When hexagonal InBeAs (space group P63/mmc) (cell parameters taken from LiBeAs) is calculated with revPBE, the calculated bandgap energy is 0.00 eV. We ran DFT (PBEsol) on Y2O2Se (space group I4/mmm) (at 1.5 GPa) and found that its relative volume change is -1.605 %. We ran DFT (PBEsol) on rhombohedral Sn3Ge4Se4Te3 (space group R3m) (+2.4% (0001) biaxial strain) and found that its strain energy Es is 7.641 meV per atom and its mean in-plane stress (negative in compression) is 1.993 GPa. We ran DFT (PBE) on rhombohedral AgIn (space group R-3m) and found that its formation enthalpy is 0.02 eV atom⁻¹. When rhombohedral Ag2TaNbO6 (space group R3) is calculated with DFT (PBE), the effective mass of electrons is 0.61 m0. When tetragonal HfZr4N5 (space group I4/m) is calculated with SCAN (remark: doubtful: it includes the strain energy of another functional's geometry), the formation enthalpy is -1.99 eV atom⁻¹. When monoclinic Hf2TiSnS8 (space group Cm) (ε_biax = +3% in the (100) plane, all other strains zero) is calculated with PBE+D3(BJ), the directional harmonic mean hole mass ⟨1/mh*⟩⁻¹ is 0.751 m0, the strain energy Es is 17.92 meV per atom and the mean in-plane stress (negative in compression) is 4.398 GPa. When rhombohedral Sn2CSi (space group R3m) (-0.5% (0001) biaxial strain) is calculated with DFT (PBE), the atomic volume is 21.7 Å3/atom. We ran DFT-LDA on B2 TiRh (space group Pm-3m) (remark: doubtful: the cell is unstable against strain in DFT) and found that its elastic constant C11 is 178.8 GPa, its elastic constant C12 is 247.7 GPa and its elastic constant C44 is 69.82 GPa. When BaPbZr2O6 (space group Pmm2) is calculated with HSE06@PBE, the calculated bandgap energy is 4.94 eV. When orthorhombic PHF2 (space group P212121) (ε_biax = +2% in the (001) plane, all other strains zero) is calculated with PET-MAD-S 1.6+D3(BJ) (machine-learned potential), the strain energy Es is 0.824 meV per atom and the mean in-plane stress (negative in compression) is 0.456 GPa. When CdZnSiO4 (space group Imma) is calculated with DFT (PBEsol), the calculated bandgap energy is 1.09 eV. When HfO2 (P21/c) is measured, the volume is 11.53 Å³/atom (diffraction). We ran WC on anatase hafnium dioxide and found that its atomic volume is 14.0 Å3/atom. When HfZrN2 (space group P-6m2) is calculated with LAK, the electronic DOS in a window of about ±0.2 eV centered on the Fermi energy is 0.238 states/eV per atom and the mean Fermi speed is 6.534 10⁵ m/s. We ran PET-OMAD-S (machine-learned potential) on rhombohedral BST 50/50 (space group R3m) (ε_biax = +2% in the (0001) plane, all other strains zero) and found that its strain energy Es is 9.811 meV per atom and its mean in-plane stress (negative in compression) is 6.128 GPa. When orthorhombic SnSi2Ge3 (space group Imm2) is calculated with r2SCAN meta-GGA, the formation enthalpy is 0.05 eV atom⁻¹.